Computed values

rhombohedral Al3NO3 (space group R-3m), uniaxial strain ∥ [0001]: -1% by HSE06@PBE → theoretical electronic band gap 5.80 eV
orthorhombic CO2 (space group Ima2) by PBE+D3 → theoretical electronic band gap 7.13 eV
monoclinic platinum palladium nickel silicide PtPd2NiSi4 (space group Pm), (010) biaxial strain, ε = -2% by BLYP → theoretical electronic band gap 0.00 eV
Cu2InAlSe4 (space group I-4) by HSE06+D3(BJ) → theoretical electronic band gap 1.47 eV
monoclinic molybdenum niobium chromium nitride Mo3Nb2Cr3N8 (space group Pm) by r2SCAN (remark: not the ground state) → theoretical electronic band gap 0.00 eV
tetragonal lutetium niobium oxide LuNbO4 (space group P-4m2) by mBJ → theoretical electronic band gap 2.10 eV
monoclinic As3Sb (space group Pm) by r²SCANh → theoretical electronic band gap 0.00 eV
beta-quartz GeO2 (space group P6222), at p = 4 GPa by MS2 → theoretical electronic band gap 3.52 eV; vs observed: GeO2 (rutile, P42/mnm) at ambient pressure: band gap 4.68 eV (10 K, optical absorption)
zincblende CrSe by r2SCAN → theoretical electronic band gap 0.00 eV
pre-perovskite PbTiO3 (space group I4/m), +2% uniaxial strain along [001] by HSE06 → theoretical electronic band gap 3.58 eV
Fe4PbSi3 (space group R3) by revTPSS → theoretical electronic band gap 0.00 eV
triclinic WSTe (space group P1) by vdW-DF-C09 → theoretical electronic band gap 0.83 eV
orthorhombic ordered MoS0.5Se1.5 (space group Pmn21), (001) biaxial strain, ε = -0.8% by rev-vdW-DF2 → theoretical electronic band gap 0.84 eV
tetragonal cobalt nickel silicide CoNi2Si6 (space group I4/mmm), at p = 4.5 GPa by LDA (VWN) → theoretical electronic band gap 0.00 eV
hexagonal K4GeCS6 (space group P-62m) by HSE06@PBE → theoretical electronic band gap 2.64 eV
ordered In0.75Ga0.25Se, nanosheet, in-plane ε_xx = ε_yy = +1% by PBEsol → theoretical electronic band gap 1.48 eV